Calculated properties

LaIrGe (P6_3/mmc) by r2SCAN => ρλ along the c-axis 15.32 10⁻¹⁶ Ω m²
Sn8S3SeTe4 (R-3m) by rev-vdW-DF2 => formation enthalpy -0.43 eV atom⁻¹
BaAgSn (C2) by HSE06 => N(E) within ~0.4 eV of EF 0.271 states/eV per atom
3C-AlN by PBEsol => lattice thermal conductivity (κxx + κyy + κzz)/3 at room temperature 288.8 W m⁻¹ K⁻¹, average κL at room temperature (isotopically pure) 289.3 W m⁻¹ K⁻¹ [experiment: AlN (P63mc): thermal conductivity = 285 W/(m K) (295 K)]
BaPbTi2O6 (Pmm2) by MACE-MPA-0 (machine-learned potential) => cell volume per atom 13.9 Å^3/atom
Rb2CaCl2I2 (I4/mmm), at 1.5 GPa by PBEsol => cell volume per atom 34.4 Å^3/atom
BeHgZnS3 (Imm2) by LAK (remark: doubtful: it includes the strain energy of another functional's geometry) => formation enthalpy -0.72 eV atom⁻¹
CsBaCO3F (P-6m2) by r2SCAN => electron band mass 0.54 m_0
tetragonal SiS2 by LDA => calculated direct gap Eg,dir 3.138 eV
GaAlAsSb (Pmc2_1) by MS2 (remark: doubtful: it includes the strain energy of another functional's geometry) => formation enthalpy -0.29 eV atom⁻¹
SiGe (P4_322) by HSEsol => calculated VBM–CBM gap 0.89 eV [experiment: Si0.5Ge0.5 (alloy, amorphous): optical gap = 1.45 eV (film, hydrogenated a-Si,Ge:H, about 50 at.% Ge, glow discharge, Tauc plot)]
Al2B (P-3m1), on the lattice of Al2C by HSE06+D3(BJ) => calculated VBM–CBM gap 0.00 eV